Calculated properties

formula, symmetry, system, theory, result, experiment
NaAgF₂, #156, -, TPSS, mean electron mass 0.64 electron masses, -
NaAgO, #139, I4/mmm before relaxation, WC, volume 17.1 Å³ per atom, volume = 17.43 Å³/atom (diffraction)